YInGa2O6 in P-3m1, -1.5% biaxial strain in the (0001) plane by HSE06@PBE -> calculated energy band gap 3.60 eV
rhombohedral ordered Sn₀.₁Ge₀.₇Si₀.₂ in R3m by DFT-PBE -> lattice parameter a 4.089 Å, lattice constant c 50.20 Å, ρ 4.683 g/cm3, mean nearest-neighbour distance 2.476 Å, shortest Si–neighbor distance in the first coordination shell 2.426 Å, longest center-to-vertex distance in the Si coordination polyhedron 2.480 Å
rhombohedral LiBiPb₂O₆ in R3, -0.5% biaxial strain in the (0001) plane by HSE06@PBE -> calculated Eg (direct) 2.128 eV
hexagonal K₃Sb in P6₃/mmc by DFT-PBE -> calculated energy band gap 0.43 eV [experiment: band gap = 1.1 eV (hexagonal, n-type photocathode)]
TaSSe in P-6m2 by DFT-PBE -> electronic DOS in a window of about ±0.2 eV centered on the Fermi energy 0.752 states/eV per atom
cubic perovskite CsSnCl₃ by RPBE -> bulk modulus K 19 GPa
hexagonal Nb₇Co₆B₂C₆ in P6/m by DFT-PBE -> magnetic moment per atom 0.04 Bohr magnetons per atom
Sc3AlGe in Pm-3m by PET-OMat-S (machine-learned potential) (remark: without LO-TO splitting) -> highest phonon wavenumber at q = 0 (without LO–TO splitting) 371 cm-1
monoclinic ordered HfS₁.₂₅Se₀.₅Te₀.₂₅ in Cm by DFT-PBEsol -> ρ 6.757 g/cm3, mean nearest-neighbour distance 2.574 Å, lattice parameter a 12.70 Å, b-axis length 7.381 Å, lattice constant c 7.348 Å, angle β between the conventional lattice vectors a and c 124.2 °
stannite Cu₂MnSnS₄, -1.5% uniaxial strain along [100] by DFT-PBE -> electronic DOS in a window of about ±0.2 eV centered on the Fermi energy 0.120 states/eV per atom, spin polarization ratio near the Fermi energy 18.57 %, highest spin moment of any atom 3.947 Bohr magnetons, strain energy 0.507 meV per atom [experiment: unstrained Cu2MnSnS4 (I-42m): ordered moment = 4.28 μB (single crystal, for Mn, 2 K, single-crystal neutron diffraction)]
rhombohedral ordered GeSe₀.₅Te₀.₅ in R-3m, at 1.5 GPa by B3LYP -> calculated Eg (direct) 1.033 eV
tetragonal AgCrF₃ in I4/mcm, spins ferromagnetic by DFT (LDA) -> average volume per atom 12.1 Å^3/atom
trigonal ordered GaAs₀.₅Sb₀.₅ in P3m1, on the lattice of In2AsSb by DFT-HSE06 -> calculated energy band gap 0.00 eV [experiment: unstrained GaAs0.5Sb0.5 (alloy, F-43m): band gap = 0.81 eV]
tetragonal BaPdO₂ in P4/mmm by DFT-PBEsol -> average volume per atom 15.7 Å^3/atom
hexagonal TiWN₂ in P-6m2 by PET-OMAD-S (machine-learned potential) -> average volume per atom 9.6 Å^3/atom
orthorhombic BAl₂N₃ in Immm by DFT-PBE (remark: without LO-TO splitting) -> highest phonon wavenumber at q = 0 (without LO–TO splitting) 789 cm-1